Simulation summary

Calculations on MnGaGe in No. 129 (-3.6% biaxial strain in the (100) plane) with PBEsol+DMFT yield a largest long-lived d-shell local moment in the paramagnetic state of 2.066 μB and a highest instantaneous on-site magnetic moment of the d electrons of 2.673 μB.
Calculations on ordered Cd0.5Hg0.25Zn0.25Se0.75S0.25 in No. 25 with Stillinger-Weber (force field) (remark: without LO-TO splitting) yield a highest optical phonon frequency at Γ of 419 1/cm.
Calculations on Ba4CaTe5 in I4/mmm (+2.4% biaxial strain in the (110) plane) with DFT (PBEsol) yield a cell volume per atom of 41.6 A^3/atom.
With DFT (r2SCAN), we obtain for Mg3Zn4S7 in No. 160 a mass density of 3.179 g/cc, a mean distance to the closest neighbouring atom of 2.364 Å, a unit-cell parameter a of 3.886 Å, a cell parameter along the c axis of 66.96 Å and a S-site bond length averaged over the 4 nearest neighbours of 2.384 Å.
Calculations on ScRbO2 in No. 194 with DFT (r2SCAN) yield a calculated bandgap of 1.53 eV.
Calculations on LaAuAlSi2 in No. 107 with DFT (r2SCAN) yield a formation energy per atom of -0.56 eV per atom.
With MACE-MPA-0 (machine-learned potential), we obtain for CaZnRuSi2 in No. 119 (remark: without LO-TO splitting) a highest optical phonon frequency at Γ of 356 1/cm.
Calculations on CaBeSe2 in I-42d with PET-OMAD-S (machine-learned potential) yield a lowest zone-centre optic mode frequency (negative when imaginary) of 57.66 1/cm.
Calculations on La3H2FCl6 in No. 8 with r2SCAN+rVV10 yield a formation energy per atom of -2.58 eV per atom.
Calculations on Mg2CdNi3Zn2 in Immm (on the lattice of Mg2CdPd3Zn2) with hybrid DFT (HSE06) yield an average DOS within approximately ±0.2 eV of the Fermi level of 0.245 states/eV per atom.
Calculations on MnMo4 in R-3m with DFT-LDA (remark: not the ground state; doubtful) yield a cell volume per atom of 14.2 A^3/atom.
Calculations on CdLa2VO6 in R-3 (on the lattice of MgLa2VO6) with M06-SX yield a maximum local spin moment of 0.961 μB.
Calculations on Ga3Al2P2Sb3 in R3m with B3LYP yield a calculated bandgap of 1.00 eV.
Calculations on ordered Sc0.4In0.4Al0.2N in No. 160 with hybrid DFT (HSE06) yield a lowest zone-centre optic mode frequency (negative when imaginary) of 86.46 1/cm.
Calculations on KRb3Pt2H4 in P-4m2 (-0.8% uniaxial strain along [100]) with DFT (PBEsol) yield a calculated bandgap of 1.78 eV.
Calculations on LiMgZn3Al in No. 160 with r2SCAN+D3(BJ) yield an energy of mixing ΔE_mix (reference states: Mg2Zn3Al and Li2Zn3Al, both in space group R-3m) of -21.30 meV atom⁻¹.
With optB88-vdW, we obtain for AlSiTe in R-3m a calculated bandgap of 0.99 eV.
Calculations on KRbLiVTe4 in I-4 with hybrid DFT (HSE06) yield a calculated bandgap of 1.48 eV.
With DFT (PBEsol), we obtain for InHI in No. 71 a mass density of 4.687 g/cc, a mean distance to the closest neighbouring atom of 2.341 Å, a unit-cell parameter a of 4.716 Å, a b-axis length of 4.822 Å and an I-site bond length averaged over the 9 nearest neighbours of 3.369 Å.
Calculations on WCu3 in No. 194 (on the lattice of WIr3) with hybrid DFT (HSE06) yield a calculated bandgap of 0.00 eV.
Calculations on vacancy-ordered double perovskite Cs2GeCl6 in Fm-3m with hybrid DFT (HSE06) yield a calculated Eg^dir of 3.788 eV.
With SevenNet-l3i5 (machine-learned potential), we obtain for CuAg2SnTe4 in I-42m a formation energy per atom of -0.13 eV per atom.
With PET-MAD-S 1.6 (machine-learned potential), we obtain for Ta2WGe2Si4 in C222 a formation energy per atom of -0.26 eV per atom.
As measured, CaNb2O6 (Pbcn) has a highest zone-centre phonon of 904 cm⁻¹ (powder, FT-Raman at room temperature). Calculations on CaNb2O6 in C2/m with vdW-DF (remark: without LO-TO splitting) yield a highest optical phonon frequency at Γ of 825 1/cm.